DFT results

At the r2SCAN level, monoclinic AlCoCa2O5 (space group C2, monoclinic) shows a mean atomic volume of 11.5 Å³ per atom.

At the r2SCAN level, monoclinic SnGe5As4 (space group C2/m, monoclinic) shows a mean atomic volume of 28.3 Å³ per atom.

According to PBE, InBF4 (space group I41/a) has a mean atomic volume of 16.5 Å³ per atom. Experimentally, InBF4 (Pnma) has a volume of 16.09 Å³/atom (diffraction).

According to r²SCAN+rVV10, rhombohedral SnGa2Si2Te3 (space group R3m, rhombohedral) has a mean atomic volume of 29.1 Å³ per atom.

At the r2SCAN level, rhombohedral Sn7Au4Ru3Hf6 (space group R3, rhombohedral) shows a mean atomic volume of 22.6 Å³ per atom.

At the r²SCAN+U level, orthorhombic VCoO3 (space group Pnma, orthorhombic) shows a mean atomic volume of 10.3 Å³ per atom.

According to r2SCAN, ThCr2Si2-type SrCo2Si2 (space group I4/mmm) (no spin) has a mean atomic volume of 16.5 Å³ per atom.

According to r2SCAN, CsSH (space group I4/m) has a mean atomic volume of 26.3 Å³ per atom.

At the r2SCAN level, tetragonal Co2La2O3Te2 (space group I4/mmm, tetragonal) shows a mean atomic volume of 19.1 Å³ per atom.

At the r²SCAN+rVV10 level, trigonal CaSr2 (space group P-3m1, trigonal) shows a mean atomic volume of 51.3 Å³ per atom.

At the r²SCAN+rVV10 level, tetragonal LaSrAsTe (space group P4/nmm, tetragonal) shows a mean atomic volume of 32.9 Å³ per atom.

At the r2SCAN level, VZn3 (space group P4/mmm) shows a mean atomic volume of 13.9 Å³ per atom. As measured, VZn3 (Pm-3m) has a volume of 14.24 Å³/atom (diffraction).

At the r2SCAN level, LiMgMn3N3 (space group P21/m) shows a mean atomic volume of 12.0 Å³ per atom.

At the r2SCAN level, tetragonal Co2YO4 (space group I41/a, tetragonal) shows a mean atomic volume of 10.6 Å³ per atom.

According to r2SCAN, pyrite-type OsS2 (space group Pa-3, cubic) has a mean atomic volume of 14.9 Å³ per atom. Experiment gives OsS2 (Pa-3) a volume of 14.79 Å³/atom (diffraction).

According to r²SCAN+rVV10, tetragonal CuMn2RbSb2 (space group I4/mmm, tetragonal) has a mean atomic volume of 27.9 Å³ per atom.